First-principles data

[GGA-PBE] tetragonal Ti2NbMoAl12 in #123 (remark: doubtful: it includes the strain energy of another functional's geometry): heat of formation = -0.38 eV atom⁻¹
[r²SCAN] orthorhombic perovskite SrZrO3 in #62: heat of formation = -3.64 eV atom⁻¹ [experimental value: formation enthalpy = -1768 kJ/mol (orthorhombic perovskite, powder, 298.15 K, emf third-law analysis combined with binary oxide data)]
[SevenNet-0 (machine-learned potential)] LiICl2 in R-3m (remark: doubtful: it relaxed to a cell whose proportions differ from the given one's by over 8%): heat of formation = -0.85 eV atom⁻¹
[GGA-PBEsol] PdNi3Ge2Si2 in Pm: heat of formation = -0.48 eV atom⁻¹
[GGA-PBEsol] orthorhombic SrCaRu2O6 in #38: heat of formation = -1.87 eV atom⁻¹
[PET-OMAD-S (machine-learned potential)] monoclinic ZrTi7N8 in #10: heat of formation = -1.94 eV atom⁻¹
[GGA-PBE] LiNbO3-type MgTiO3 in #161 (remark: doubtful: it includes the strain energy of another functional's geometry): heat of formation = -2.92 eV atom⁻¹ [experimental value: MgTiO3 (R-3): formation enthalpy = -1571.1 kJ/mol, or -3.2567 eV/atom (298 K)]
[GGA-PBE] tetragonal Pb3HfTi2O9 in #123 (remark: doubtful: it includes the strain energy of another functional's geometry): heat of formation = -2.34 eV atom⁻¹
[MACE-MPA-0 (machine-learned potential)] tetragonal Pt5InAs in #123: heat of formation = -0.34 eV atom⁻¹
[SevenNet-l3i5 (machine-learned potential)] WMoS2Te2 in P-6m2 (remark: doubtful: it includes the strain energy of another functional's geometry): heat of formation = -0.41 eV atom⁻¹
[PET-MAD-S 1.6 (machine-learned potential)] cubic CaZn5 in #216: heat of formation = -0.14 eV atom⁻¹ [experimental value: CaZn5 (ξ, P6/mmm): formation enthalpy = -138.1 kJ/mol, or -0.2386 eV/atom]
[GGA-PBE] monoclinic ZrSi5N8 in #6 (remark: doubtful: it includes the strain energy of another functional's geometry): heat of formation = -1.11 eV atom⁻¹
[r2SCAN+rVV10] Ru4GeSi3 in R3: heat of formation = -0.56 eV atom⁻¹
[rSCAN] monoclinic Sn5ZnO6 in #6 (remark: doubtful: it includes the strain energy of another functional's geometry): heat of formation = -1.41 eV atom⁻¹
[r²SCAN] rhombohedral Sc2RuFeO6 in #146: heat of formation = -2.55 eV atom⁻¹
[MACE-MPA-0+D3(BJ) (machine-learned potential)] trigonal CSi3O8 in #156: heat of formation = -2.34 eV atom⁻¹